[r2SCAN+D3(BJ)] BiSb3S3 (space group R-3m), under biaxial strain of -1% in the (0001) plane: out-of-plane strain ε⊥ for the (0001) orientation = 1.643 %
[PBEsol] InNa3Cl6 (space group R3): volume = 24.8 Å³/atom
[r²SCAN] HgAg2SiSe2Te2 (space group Fmm2): volume = 28.8 Å³/atom
[r2SCAN+D3(BJ)] C10H2F4O2S (space group P-1), under 1 GPa pressure (remark: doubtful: two programs disagree under rVV10): lattice parameter b = 7.951 Å, relative change in volume ΔV/V0 = -6.237 % [measured: C10H2F4O2S (P-1): b = 7.638 Å (single crystal, 120 K, single-crystal X-ray diffraction, on the paper's own axes)]
[PBEsol] Pt3Ni3GeSi2 (space group I-4m2), at 8 GPa: volume = 13.7 Å³/atom
[PBEsol] Al2PtRhFe2Ti2 (space group P-4m2) (remark: doubtful): calculated band gap Eg = 0.00 eV
[HSE06] Lu4Te3S4 (space group C2/m): volume = 26.4 Å³/atom
[r²SCAN] ZrGeO4 (zirconium germanate) (space group P-4m2): electron effective mass = 0.30 m₀
[LDA] AlSbSe4 (space group P2/m): average DOS within approximately ±0.2 eV of the Fermi level = 0.454 states/eV per atom
[HSE06] InPd2Te (space group P-6m2): lowest Γ-point phonon frequency excluding acoustic modes (imaginary reported as negative) = 96.20 cm^-1
[r²SCAN] Ba2ZrO2Se2 (space group I4/mmm) (remark: doubtful): electron effective mass = 0.57 m₀
[LDA] VMnCoPd (space group Pmmm) (remark: doubtful): magnetization M = 0.32 μ_B/atom
[LDA] UNa4O5 (space group I4/m): directional harmonic mean hole mass ⟨1/mh*⟩⁻¹ = 2.981 m₀
[HSE06] Al3Ni3Co2 (space group P4/mmm): average DOS within approximately ±0.2 eV of the Fermi level = 0.397 states/eV per atom
[PET-MAD-S 1.6 (machine-learned potential)] W5Ti4Ta (space group P4/mmm): bulk modulus = 198 GPa
[rev-vdW-DF2] TeOCl4 (space group I4/m): polycrystalline shear modulus in the Voigt-Reuss-Hill approximation = 14.26 GPa, Young's modulus (Voigt–Reuss–Hill average) = 35.50 GPa, isotropic Poisson ratio (VRH) = 0.245